Simulation summary

We ran DD-r2SCANH+SOC on Bi3InSe6 (R3m) (remark: doubtful: the k-points may have missed a band edge, or a crossing of bands) and found that its computed E_g (direct) is 0.431 eV.
In experiments on YN (Fm-3m), the smallest direct gap is 1.45 eV (powder, optical absorption edge). When rock-salt yttrium nitride (Fm-3m) is calculated with rSCAN, the computed E_g (direct) is 0.966 eV.
We ran HSE06 hybrid DFT on PbAg2SiS3Se (P1) and found that its computed E_g (direct) is 2.441 eV.
As measured, InGaO3 (β-Ga2O3 type, C2/m) has a band gap of 3.3 eV (approximate). When InGaO3 (R3c) is calculated with HSE06 hybrid DFT, the computed E_g (direct) is 3.499 eV.
We ran DFT-LDA on SrPb2Te3 (P-3m1) and found that its computed E_g (direct) is 1.042 eV.
When Sc4YN5 (Immm) is calculated with HSE06 hybrid DFT, the computed E_g (direct) is 1.496 eV.
We ran MS-PBEl on ordered MgS0.25Te0.75 (Amm2) and found that its computed E_g (direct) is 2.260 eV.
When Sc6AlN7 (Immm) (ε_biax = +0.8% in the (001) plane) is calculated with HSE06 hybrid DFT, the computed E_g (direct) is 1.489 eV, the E_strained − E_unstrained is 2.227 meV atom⁻¹ and the half-trace of the in-plane stress tensor (compression negative) is 4.043 GPa.
When tetragonal KN3 (I4/mcm) is calculated with evGW0@PBEsol, the computed E_g (direct) is 7.616 eV.
When BaScAgS2Se (Cmcm) (at p = 2 GPa) is calculated with HSE06 hybrid DFT, the computed E_g (direct) is 2.088 eV.
We ran HSE06 hybrid DFT on Ga5NP4 (Imm2) (in the unit cell of Al5NP4) and found that its computed E_g (direct) is 1.147 eV.
When beta-aluminum titanate (Cmcm) is calculated with r2SCAN+D3(BJ), the computed E_g (direct) is 3.722 eV.